{"formula": "Al2Co3Zn", "sg": "No. 123", "xc": "GGA-PBEsol", "remark": "without LO-TO splitting", "highest Γ-point phonon frequency [cm-1]": 399}
{"formula": "HfInTe2", "sg": "No. 166", "xc": "OFR2", "density of states within about 0.2 eV of the Fermi energy [states/eV per atom]": 0.547, "⟨vF⟩ [10⁵ m/s]": 5.069}
{"formula": "2H-CuAlO2", "sg": "P63/mmc", "xc": "r2SCAN+D3(BJ)-ATM", "remark": "without LO-TO splitting", "highest Γ-point phonon frequency [cm-1]": 869, "measured": "CuAlO2 (delafossite, R-3m): highest zone-centre phonon = 767 cm⁻¹ (powder, Raman spectroscopy)"}
{"formula": "LuAuGe", "sg": "P63mc", "xc": "N12", "calculated band gap [eV]": 0.0}
{"formula": "GeSSe", "sg": "No. 24", "xc": "r²SCAN", "electron band mass [m_0]": 0.69}
{"formula": "Hf2Sn", "sg": "No. 140", "xc": "vdW-DF-C09", "density of states within about 0.2 eV of the Fermi energy [states/eV per atom]": 0.416}
{"formula": "LaMg2O6Ta", "sg": "No. 14", "xc": "HSE", "calculated minimum direct band gap [eV]": 5.725}
{"formula": "AuGa3Sc2", "sg": "No. 156", "xc": "GGA-PBEsol", "atomic volume [Å^3/atom]": 18}
{"formula": "W2B", "sg": "I4/mcm", "xc": "r²SCAN", "density of states within about 0.2 eV of the Fermi energy [states/eV per atom]": 0.535}
{"formula": "KLiO", "sg": "Cmce", "case": "+1.5% shear strain between [100] and [010]", "xc": "GW (G0W0 from PBEsol)", "calculated minimum direct band gap [eV]": 4.603}
{"formula": "lead diselenide (PbSe2)", "sg": "No. 205", "xc": "HISS", "calculated band gap [eV]": 1.2}
{"formula": "ferroelectric lithium tantalate", "case": "+0.8% biaxial strain in the (10-10) plane", "xc": "evGW0@r2SCAN", "calculated band gap [eV]": 5.9, "measured": "unstrained LiTaO3 (near-stoichiometric ferroelectric LiTaO3, R3c): optical gap = 4.7 eV (UV-visible-NIR absorption)"}
{"formula": "La2SSe2", "sg": "No. 166", "xc": "r2SCAN+D3(BJ)", "atomic volume [Å^3/atom]": 32}
{"formula": "Al2RuW", "sg": "No. 139", "xc": "HSE", "calculated band gap [eV]": 0.0}
{"formula": "Au5Ta", "sg": "No. 12", "case": "+3% biaxial strain in the (001) plane", "xc": "GGA-PBEsol", "atomic volume [Å^3/atom]": 17}
{"formula": "AsGa5N2P2", "sg": "No. 44", "xc": "LDA", "atomic volume [Å^3/atom]": 16}